According to GGA-PBEsol, copper germanium selenide (Cc) has an a-axis lattice constant of 6.758 Å, a b-axis length of 11.76 Å, a unit-cell edge length c of 6.807 Å, a theoretical density of 5.678 g/cm³, a mean NN distance of 2.377 Å and a conventional unit-cell parameter β of 109.3 degrees. Experimentally, Cu2GeSe3 (Cc) has a = 6.77, b = 11.862, c = 6.771 Å (single crystal, 293 K, single-crystal X-ray diffraction, on the paper's own axes). Experimentally, Cu2GeSe3 (ZnS type) has a density of 5.65 g/cm³ (X-ray).
At the rev-vdW-DF2 level, Mo4SSe7 (Pm) (under biaxial strain of +1.5% in the (001) plane) shows an a-axis lattice constant of 5.773 Å, a b-axis length of 3.334 Å, a unit-cell edge length c of 12.87 Å, a theoretical density of 6.495 g/cm³, a mean NN distance of 2.517 Å and a minimum first-shell distance around Se of 2.544 Å.
According to GGA-PBEsol, tantalum digermanide (I4/mmm) (at p = 3 GPa) has an a-axis lattice constant of 3.340 Å, a unit-cell edge length c of 8.408 Å, a theoretical density of 11.55 g/cm³, a mean NN distance of 2.737 Å and an avg. NN distance at the Ta site (10 neighbors) of 2.754 Å. In the lab, TaGe2 (CrSi2 type, P6222) at ambient pressure shows a density of 11.392 g/cm³ (X-ray density).
According to GGA-PBEsol, Sc2AlInN4 (Imma) (at p = 9 GPa) has an a-axis lattice constant of 6.215 Å, a b-axis length of 8.704 Å, a unit-cell edge length c of 6.189 Å, a theoretical density of 5.709 g/cm³, a mean NN distance of 2.143 Å and a minimum first-shell distance around N of 2.101 Å.
According to LDA, In2PAs (P3m1) has an a-axis lattice constant of 4.190 Å, a unit-cell edge length c of 20.55 Å, a theoretical density of 5.350 g/cm³ and a mean NN distance of 2.554 Å.
At the LDA level, RuCuGa4 (Pmmm) (-0.75% biaxial strain in the (001) plane) shows an a-axis lattice constant of 3.117 Å, a b-axis length of 4.308 Å, a unit-cell edge length c of 6.604 Å, a theoretical density of 8.306 g/cm³, a mean NN distance of 2.523 Å and a minimum first-shell distance around Cu of 2.523 Å.
At the PBE+U level, CdV2P4O14 (P-1) shows an a-axis lattice constant of 4.891 Å, a b-axis length of 7.072 Å and a unit-cell edge length c of 7.964 Å. Experimentally, it has a = 4.783, b = 6.97, c = 7.764 Å (crystal structure refinement, on the paper's own axes).
At the PBE+D3(BJ) level, Ga4TeSe2S (P3m1) (ordering with P3m1 symmetry, 0% of pairs unlike) shows an a-axis lattice constant of 3.812 Å, a unit-cell edge length c of 15.84 Å, a theoretical density of 4.968 g/cm³ and a mean NN distance of 2.466 Å.
According to GGA-PBEsol, AlYLu2O6 (R32) has an a-axis lattice constant of 5.543 Å, a unit-cell edge length c of 14.61 Å, a theoretical density of 7.199 g/cm³ and a mean NN distance of 1.971 Å.
At the GGA-PBE level, Hf3NbO8 (P-4m2) (under biaxial strain of +2% in the (001) plane) shows an a-axis lattice constant of 3.667 Å, a unit-cell edge length c of 10.35 Å, a theoretical density of 9.027 g/cm³, a mean NN distance of 2.083 Å, a minimum first-shell distance around Hf of 2.088 Å and a longest Hf–X distance (X = first-shell neighbor) of 2.088 Å.
According to r²SCAN, TiWO5 (I4mm) (at p = 16 GPa) has an a-axis lattice constant of 5.127 Å, a unit-cell edge length c of 8.161 Å, a theoretical density of 4.825 g/cm³, a mean NN distance of 1.802 Å, a minimum first-shell distance around Ti of 1.788 Å and a longest Ti–X distance (X = first-shell neighbor) of 1.840 Å.
According to GGA-PBEsol, Sc7AlN8 (C2/m) (+1.2% uniaxial deformation along [100]) has an a-axis lattice constant of 13.84 Å, a b-axis length of 3.123 Å, a unit-cell edge length c of 10.40 Å, a theoretical density of 4.306 g/cm³, a mean NN distance of 2.193 Å and a minimum first-shell distance around Sc of 2.192 Å.
At the PBE+D3(BJ) level, 2H-tin disulfide (P-3m1) (+0.5% uniaxial deformation along [1-100]) shows an a-axis lattice constant of 3.680 Å, a unit-cell edge length c of 5.789 Å, a theoretical density of 4.485 g/cm³, a mean NN distance of 2.582 Å, a minimum first-shell distance around Sn of 2.582 Å and a longest Sn–X distance (X = first-shell neighbor) of 2.589 Å. Measurements on unstrained SnS2 (hP3, P-3m1) find a = 3.64 Å. Measurements on unstrained SnS2 (hexagonal, P-3m1) find a density of 4.5 g/cm³.
According to GGA-PBE, MgZnW2O8 (P2) has an a-axis lattice constant of 4.734 Å, a b-axis length of 5.775 Å, a unit-cell edge length c of 4.968 Å, a theoretical density of 7.156 g/cm³, a mean NN distance of 1.885 Å and a conventional unit-cell parameter β of 90.64 degrees.
At the GGA-PBEsol level, Ge2SiN4 (Cc) (under biaxial strain of -1.5% in the (001) plane) shows an a-axis lattice constant of 6.628 Å, a b-axis length of 9.307 Å, a unit-cell edge length c of 5.795 Å, a theoretical density of 5.191 g/cm³, a mean NN distance of 1.771 Å and a minimum first-shell distance around N of 1.730 Å.
According to GGA-PBE, Sc4AlInN6 (C2) has an a-axis lattice constant of 5.508 Å, a b-axis length of 9.542 Å, a unit-cell edge length c of 5.467 Å, a theoretical density of 4.978 g/cm³, a mean NN distance of 2.182 Å and a conventional unit-cell parameter β of 109.6 degrees.